First-principles data

When SiI4 (Pa-3) is calculated with BEEF-vdW, with its ensemble's spread, the formation energy per atom is -0.38 eV/atom. In the lab, SiI4 (Pa-3) shows a formation enthalpy of -45.3 kcal/mol (298 K). When rock-salt ytterbium telluride is calculated with BEEF-vdW, the elastic stiffness c33 is 83.9 GPa, the elastic stiffness c44 is 18.8 GPa and the elastic stiffness c66 is 18.8 GPa. When chalcopyrite ZnGeP2 (I-42d) is calculated with HSE06, the theoretical VBM–CBM gap is 1.94 eV. Experimentally, ZnGeP2 (I-42d) has a band gap of 2.2 eV (chalcopyrite, 0 K, direct). When AuIn2 (Fm-3m) is calculated with PBE0, the polycrystalline shear modulus G is 21.8 GPa, the effective isotropic Young modulus Y is 58.2 GPa, the polycrystalline Poisson's ratio ν is 0.338, the elastic stiffness c11 is 83.4 GPa, the elastic stiffness c12 is 48.1 GPa and the elastic stiffness c13 is 48.1 GPa. When K3Ta2AsS11 (Cc) is calculated with SCAN, the atomic volume is 25.1 Å³/atom. As measured, K3Ta2AsS11 (Cc) has a volume of 24.22 Å³/atom (100 K, diffraction). When L12 FePt3 (Pm-3m) is calculated with revTPSS, the cell length a is 3.856 Å. In the lab, FePt3 (Pm-3m) shows a = 3.866 Å (X-ray powder diffraction). When CsH2PO4 (P21/m) is calculated with optB86b-vdW, the formation energy per atom is -1.91 eV/atom. Experimentally, it has a formation enthalpy of -374 kcal/mol (298 K). We ran HSE06+D3 on orthorhombic YTiO3 and found that its compression modulus is 203 GPa. Experiment gives it a bulk modulus of 163 GPa (orthorhombic perovskite (GdFeO3 type), 295 K, synchrotron powder XRD in diamond-anvil cell).